Benchmark for ZnH8C6O4 (P-1)

Volume. Calculations give 9.09 Å³/atom with r2SCAN+rVV10. Experiment gives 9.49 Å³/atom (120 K, diffraction) and 9.64 Å³/atom (120 K, diffraction).